DFT results

crystal & space group & functional & result & observed \\
\hline
Cs$_2$MgGe$_3$Se$_8$ & P2$_1$2$_1$2$_1$ & r²SCAN+D3 & lattice constant a 7.685 Å; lattice constant b 12.691 Å; lattice constant c 17.803 Å & a = 7.663, b = 12.724, c = 17.772 Å (293 K, diffraction, on the paper's own axes) \\
Heusler Pd2TiSn & Fm-3m & HSE06+D3 & lattice constant a 6.301 Å & a = 6.335 Å (cubic MnCu2Al-type full Heusler, 300 K, powder XRD) \\
CaCu5-type LaNi$_5$ & P6/mmm & MS2 & lattice constant a 4.941 Å; lattice constant c 3.908 Å & a = 5.02, c = 3.988 Å (CaCu5 type) \\
TlAgTe$_2$ (thallium silver telluride) & I$\bar{4}$m2 & PBE0 & lattice constant a 3.521 Å; lattice constant c 18.980 Å & a = 3.92, c = 15.22 Å (298 K) \\
ZnSeO3 & Pbca & DFT-PBE & lattice constant a 6.391 Å; lattice constant b 11.987 Å; lattice constant c 7.548 Å & a = 6.225, b = 11.976, c = 7.188 Å (diffraction, on the paper's own axes) \\
VCo$_3$ intermetallic & P6$_3$/mmc & HSEsol & lattice constant a 5.064 Å; lattice constant c 12.755 Å & a = 5.032, c = 12.27 Å (diffraction) \\
YTe3 & Cmcm & DFT-PBEsol & lattice constant a 4.220 Å; lattice constant b 25.425 Å; lattice constant c 4.344 Å & - \\
PtHg$_2$ intermetallic & P4/mmm & hybrid DFT (HSE06) & lattice constant a 4.759 Å; lattice constant c 2.956 Å & a = 4.68, c = 2.91 Å \\
szomolnokite (FeSO$_4$·H$_2$O) & - & DFT-PBE & lattice constant a 6.963 Å; lattice constant b 7.864 Å; lattice constant c 7.747 Å; cell angle β 115.00 degrees & a = 7.086, b = 7.55 Å (295 K, synchrotron powder X-ray diffraction, on the paper's own axes) \\
M'-type YTaO$_4$ & - & vdW-DF-cx & lattice constant a 5.111 Å; lattice constant b 5.429 Å; lattice constant c 5.295 Å; cell angle β 96.62 degrees & a = 5.295, b = 5.46, c = 5.108 Å (M' monoclinic, 300 K, P2/a setting, powder XRD, on the paper's own axes) \\
LiGaS$_2$ (lithium gallium sulfide) & Pna2$_1$ & SCAN & lattice constant a 6.525 Å; lattice constant b 7.843 Å; lattice constant c 6.234 Å & a = 6.516, b = 7.864, c = 6.221 Å (powder X-ray diffraction, on the paper's own axes) \\
Li$_2$In$_2$SiSe$_6$ & Cc & revPBE & lattice constant a 13.044 Å; lattice constant b 7.683 Å; lattice constant c 12.988 Å; cell angle β 109.49 degrees & a = 12.621, b = 7.379, c = 12.58 Å (single crystal, 296 K, single-crystal diffraction, on the paper's own axes) \\
hcp Er & - & optB86b-vdW & lattice constant a 3.534 Å; lattice constant c 5.481 Å & a = 3.559, c = 5.587 Å (α, hcp) \\
SrBi2O6 & P-31m & BEEF-vdW & lattice constant a 5.674 Å; lattice constant c 5.460 Å & a = 5.541, c = 5.34 Å (diffraction) \\
mixed-valence perovskite CsAuCl$_3$ & - & revTPSS & lattice constant a 7.492 Å; lattice constant c 11.082 Å & a = 7.49, c = 10.87 Å (tetragonal perovskite superlattice) \\
D022 TiAl$_3$ & I4/mmm & r²SCAN+D3 & lattice constant a 3.801 Å; lattice constant c 8.508 Å & a = 3.844, c = 8.596 Å (D0_22) \\
cubic CsPbCl$_3$ & Pm$\bar{3}$m & BEEF-vdW & lattice constant a 5.783 Å & a = 5.605 Å (diffraction) \\
BiPS$_4$ & Ibca & DFT-PBE & lattice constant a 11.353 Å; lattice constant b 10.800 Å; lattice constant c 19.914 Å & a = 10.601, b = 11.112, c = 19.661 Å (diffraction, on the paper's own axes) \\
Ba$_2$YbTaO$_6$ (barium ytterbium tantalum oxide) & Fm$\bar{3}$m & DFT-PBEsol & lattice constant a 8.362 Å & a = 8.39 Å (diffraction) \\
γ-CsPbI$_3$ & - & DFT-PBEsol & lattice constant a 8.968 Å; lattice constant b 12.386 Å; lattice constant c 8.354 Å & a = 10.455, b = 4.801, c = 17.773 Å (powder X-ray diffraction, on the paper's own axes) \\
RbFeMo$_2$O$_8$ (rubidium iron molybdenum oxide) & P$\bar{3}$m1 & DFT (r2SCAN) & lattice constant a 5.700 Å; lattice constant c 7.458 Å & a = 5.69, c = 7.48 Å \\
YCu intermetallic & Pm$\bar{3}$m & revPBE+D3 & lattice constant a 3.409 Å & a = 3.476 Å (CsCl type, 298 K) \\
Cs$_2$SnP$_2$Se$_6$ & P2$_1$/c & BEEF-vdW & lattice constant a 10.556 Å; lattice constant b 13.545 Å; lattice constant c 11.311 Å; cell angle β 94.65 degrees & - \\
SmPd2Al3 intermetallic & P6/mmm, no. 191 & PBE+D3 & lattice constant a 5.373 Å; lattice constant c 4.192 Å & a = 5.397, c = 4.199 Å (single crystal, 20 K, single-crystal neutron diffraction) \\
chalcopyrite CdSnAs2 & I-42d & DFT-PBE & lattice constant a 6.215 Å; lattice constant c 12.184 Å & a = 6.092 Å (chalcopyrite, X-ray diffraction) \\
diopside (CaMgSi2O6) & C2/c & vdW-DF-cx & lattice constant a 9.783 Å; lattice constant b 8.904 Å; lattice constant c 5.268 Å; cell angle β 105.77 degrees & a = 9.752, b = 8.926, c = 5.248 Å (powder XRD, on the paper's own axes) \\
Na$_2$In$_2$SiS$_6$ & Cc & DFT (r2SCAN) & lattice constant a 11.999 Å; lattice constant b 7.927 Å; lattice constant c 12.331 Å; cell angle β 108.19 degrees & - \\
Sr$_2$YNbO$_6$ (strontium yttrium niobium oxide) & P2$_1$/c & hybrid DFT (HSE06) & lattice constant a 5.791 Å; lattice constant b 5.873 Å; lattice constant c 10.044 Å; cell angle β 125.00 degrees & - \\
natisite-type Li$_2$TiGeO$_5$ & - & PBE+D3 & lattice constant a 6.623 Å; lattice constant c 4.424 Å & a = 6.611, c = 4.437 Å (X-ray powder diffraction) \\
MoPt2-type VPt$_2$ & - & revTPSS & lattice constant a 2.710 Å; lattice constant b 3.790 Å; lattice constant c 8.292 Å & a = 2.73, b = 3.8, c = 8.323 Å (diffraction, on the paper's own axes) \\
Nowotny chimney-ladder Mn$_{15}$Si$_{26}$ & - & DFT (LDA) & lattice constant a 5.399 Å; lattice constant c 64.007 Å & a = 5.531 Å (298 K) \\
tetragonal Mo$_5$Si$_3$ & - & DFT (r2SCAN) & lattice constant a 9.640 Å; lattice constant c 4.895 Å & a = 9.648, c = 4.91 Å (W5Si3 type) \\